DFT results

When SrAu2GaSn (Imm2) is calculated with hybrid DFT (HSE06) (remark: without LO-TO splitting), the highest phonon wavenumber at q = 0 (without LO–TO splitting) is 208 cm^-1.
When triclinic LuO2 (P-1, no. 2) (on the lattice of LaO2) is calculated with DFT (r2SCAN) (remark: doubtful: a control may not isolate what it is meant to, or may not be quite as described), the N(E) within ~0.2 eV of EF is 0.335 states/eV per atom.
We ran DFT (PBEsol) on trigonal Rb2KBr3 (P-3m1, no. 164) and found that its formation enthalpy is -1.85 eV per atom.
We ran DFT (PBEsol) on Mg4S3Te (R3m) (remark: doubtful) and found that its static k value is 7.3.
When monoclinic RbCsK3F5 (Cm, no. 8) is calculated with DFT (r2SCAN), the average nearest-neighbor distance around K (CN = 6) is 2.710 Å and the average nearest-neighbor distance around Cs (CN = 6) is 2.912 Å.
When rhombohedral V2MoN3 (R32, no. 155) is calculated with PBEsol+DMFT, the largest screened d-shell local moment in the paramagnetic phase is 0.094 μB, the max. d-shell μ_inst is 1.678 μB and the quasiparticle mass enhancement is 1.196.
We ran DD-RSH-CAM on half-Heusler TiIrSb (F-43m, no. 216) and found that its calculated band-gap energy is 1.57 eV. When it is measured, the optical gap is 2.4 eV (diffuse reflectance).
We ran HSE06+D3(BJ) on orthorhombic Ti2WMoS2Se6 (Pmm2, no. 25) (-1% biaxial strain in the (010) plane) and found that its average volume per atom is 18.7 A^3/atom.